## scandium rhodium oxide (ScRh3O6) (Pc, no. 7)
r²SCAN results
volume: 10 Å³/atom

## RuIrO5 (P42/mnm)
r²SCAN+rVV10 results
volume: 11 Å³/atom

## Ge3Se7 (Cc, no. 9)
r²SCAN results
volume: 30 Å³/atom

## BaCo4Pt2 intermetallic (P-3, no. 147)
r²SCAN results
volume: 17 Å³/atom

## Sr3Y2Sb4 (Pnma)
r²SCAN results
volume: 36 Å³/atom

## PbBiOF3 (P4/nmm, no. 129)
r²SCAN results
volume: 16 Å³/atom

## NiMnTe3 (P-3)
r²SCAN+rVV10 results
volume: 26 Å³/atom

## titanium molybdenum sulfide (TiMo6S8) (R-3, no. 148)
PBEsol results
volume: 17 Å³/atom

## Cu2SiO3 (Cmc21, no. 36)
r²SCAN results
volume: 12 Å³/atom

## Co7TaO12 (R3)
r²SCAN+U results
volume: 10 Å³/atom

## strontium nickel hydride (Sr3Ni2H9) (P-3m1, no. 164)
r²SCAN results
volume: 11 Å³/atom

## aragonite-type BaCO3
r²SCAN results
volume: 15 Å³/atom
measured: volume 15.23 Å³/atom (298 K, diffraction)

## full-Heusler Ti2FeAl (Fm-3m, no. 225)
PBEsol results
volume: 14 Å³/atom

## MgCr(CO3)2 (P-1, no. 2)
r²SCAN+U+rVV10 results
volume: 10 Å³/atom

## lithium calcium magnesium phosphide (Li8CaMg7P8) (F-43m, no. 216)
r²SCANh results
volume: 18 Å³/atom

## ordered Sr0.5Ca0.5S (P4/nmm, no. 129)
r²SCAN results
volume: 25 Å³/atom

## Zr2IrSn intermetallic (P21/m, no. 11)
r²SCAN results
volume: 21 Å³/atom

## Rb3TlAt4 (R-3m, no. 166)
r²SCAN+rVV10 results
volume: 50 Å³/atom

## Nb3N4 (Pnnm)
r²SCAN results
volume: 12 Å³/atom

## TiIn2Sn (P2/m)
r²SCAN results
volume: 23 Å³/atom

## Mg2CrRuO6 (R3)
r²SCAN+U results
volume: 10 Å³/atom

## VO2F (Cc)
r²SCAN results
volume: 12 Å³/atom

## MgTaSbO6 (Pbcn, no. 60)
r²SCAN+rVV10 results
volume: 11 Å³/atom

## zirconium arsenide (Zr3As4) (P4/nmm, no. 129), nonmagnetic calculation
r²SCAN+rVV10 results
volume: 20 Å³/atom

## gadolinium copper oxide (GdCu3O3) (Im-3, no. 204)
r²SCAN results
volume: 14 Å³/atom

## AuGaSiF6 (P3, no. 143)
r²SCAN results
volume: 15 Å³/atom

## Mg3GeO5 (P63/mmc)
r²SCAN results
volume: 10 Å³/atom

## V4SiAs4 (P4/mmm, no. 123)
r²SCAN+rVV10 results
volume: 16 Å³/atom

## Rh3SbTe5 (Pm)
r²SCAN+rVV10 results
volume: 23 Å³/atom

## Ti2VSiP5 (P21/m)
r²SCAN+rVV10 results
volume: 14 Å³/atom

## gold tantalum fluoride (Au2TaF3) (C2/c, no. 15), nonmagnetic calculation
r²SCAN results
volume: 16 Å³/atom

## molybdenum silver carbide (Mo6AgC) (R-3, no. 148)
r²SCAN results
volume: 15 Å³/atom